Calculated properties

Compound & Space group & Case & experiment & Theory & Remark & Result \\
\hline
monoclinic Ni4CuCo3 & Cm, monoclinic & -1.5% biaxial strain parallel to (001) & - & HSE & - & DOS within ~0.2 eV of EF 0.214 states/eV per atom; spin polarization near the Fermi level -9.63 %; largest on-site spin moment 2.183 μB \\
trigonal ReCl6 & P-31m, trigonal & - & - & r²SCAN+rVV10+SOC & - & DOS within ~0.2 eV of EF 0.464 states/eV per atom; largest on-site spin moment 0.861 μB; magnitude of the largest atomic orbital magnetic moment 0.197 μB \\
monoclinic Sn3Pt2 & P21/m, monoclinic & +1.5% biaxial strain parallel to (010) & - & r²SCAN+rVV10 & - & DOS within ~0.2 eV of EF 0.345 states/eV per atom \\
hexagonal AuAlB4 & P6/mmm, hexagonal & at 9 GPa & - & r²SCAN & - & DOS within ~0.2 eV of EF 0.126 states/eV per atom \\
WNb4 & C2/m & on the lattice of WMo4 & - & r²SCAN & - & DOS within ~0.2 eV of EF 0.985 states/eV per atom \\
Bi-IV & Cmce, orthorhombic & -1.5% biaxial strain parallel to (010) & - & DFT-LDA & - & DOS within ~0.2 eV of EF 0.537 states/eV per atom \\
Pt3Ni4Cu & I4/mmm & at 10 GPa & - & rVV10 & - & DOS within ~0.2 eV of EF 1.534 states/eV per atom; spin polarization near the Fermi level -50.25 %; largest on-site spin moment 0.629 μB \\
tetragonal Mn8Ge & I4/mmm, tetragonal & +1.6% equibiaxial strain in (001), other strain components zero & - & HSEsol & - & DOS within ~0.2 eV of EF 0.498 states/eV per atom; energy relative to the unstrained structure 10.49 meV/atom; average in-plane normal stress (+ tensile, − compressive) 9.729 GPa \\
Zr5In2N3 & R-3m & on the lattice of Ti5In2N3 & - & GGA-PBEsol & - & DOS within ~0.2 eV of EF 0.336 states/eV per atom \\
Au2GeO3 & Imm2 & - & - & r²SCAN+D3(BJ)-ATM & - & DOS within ~0.2 eV of EF 0.077 states/eV per atom \\
cubic Cu5Lu & F-43m, cubic & at the lattice parameters of UCu5 & - & GGA-PBEsol & - & DOS within ~0.2 eV of EF 0.549 states/eV per atom \\
hexagonal InPtU & P-62m, hexagonal & - & - & GGA-PBEsol & - & DOS within ~0.2 eV of EF 2.136 states/eV per atom; spin polarization near the Fermi level 80.53 %; largest on-site spin moment 1.929 μB \\
trigonal Sn2PdNi2 & P3m1, trigonal & +1.5% equibiaxial strain in (0001), other strain components zero & - & MVS & - & DOS within ~0.2 eV of EF 0.453 states/eV per atom \\
rhombohedral SnC & R-3m, rhombohedral & - & - & GGA-PBEsol & - & DOS within ~0.2 eV of EF 0.144 states/eV per atom \\
monoclinic Tl4SSe & C2/m, monoclinic & -1.6% biaxial strain parallel to (010) & - & rVV10 & - & DOS within ~0.2 eV of EF 0.064 states/eV per atom; energy relative to the unstrained structure 2.094 meV/atom; average in-plane normal stress (+ tensile, − compressive) -0.671 GPa \\
tetragonal Ag3Ir4W & I4/mmm, tetragonal & - & - & HSEsol & - & DOS within ~0.2 eV of EF 0.682 states/eV per atom \\
trigonal Al4Cu2AgIr & P3m1, trigonal & under uniaxial strain of -1.6% in the [0001] direction & - & optB88-vdW & - & DOS within ~0.2 eV of EF 0.232 states/eV per atom \\
tetragonal Sn2La4O & I4/mmm, tetragonal & - & - & LAK & doubtful: the average over energy may be far from the value at the Fermi level itself, and can even change the other way & DOS within ~0.2 eV of EF 1.134 states/eV per atom \\
MnFe2Ni & P4/mmm & - & - & GGA-PBEsol & doubtful & DOS within ~0.2 eV of EF 1.067 states/eV per atom; average electron speed at the Fermi level 3.095 10⁵ m/s; spin polarization near the Fermi level 9.50 %; Hill-averaged shear modulus GH 127.1 GPa; Young's modulus (Voigt–Reuss–Hill average) 317.3 GPa; single-crystal elastic constant C11 457.9 GPa \\
orthorhombic PtCo & Pnma, orthorhombic & - & PtCo (P4/mmm): ordered moment 1.7 μB (powder, for Co, neutron diffraction) & MS-B86bl & - & DOS within ~0.2 eV of EF 0.674 states/eV per atom; spin polarization near the Fermi level -48.57 %; largest on-site spin moment 2.069 μB \\
Mn4Cu3Al & Immm & at 6 GPa & - & r²SCAN & - & DOS within ~0.2 eV of EF 0.703 states/eV per atom \\
tetragonal InPd2Hf & P4/mmm, tetragonal & +0.8% biaxial strain parallel to (001) & - & WC & - & DOS within ~0.2 eV of EF 0.527 states/eV per atom; average electron speed at the Fermi level 3.941 10⁵ m/s \\
rhombohedral PtPd2CoTe6 & R-3, rhombohedral & at 2 GPa & - & r²SCAN & doubtful & DOS within ~0.2 eV of EF 0.455 states/eV per atom \\
cubic Cu4IrTa & F-43m, cubic & - & - & GGA-PBEsol & - & DOS within ~0.2 eV of EF 0.247 states/eV per atom; Hill-averaged shear modulus GH 101.4 GPa; Young's modulus (Voigt–Reuss–Hill average) 266.3 GPa; single-crystal elastic constant C11 390.1 GPa; single-crystal elastic constant C12 161.8 GPa; single-crystal elastic constant C44 93.65 GPa \\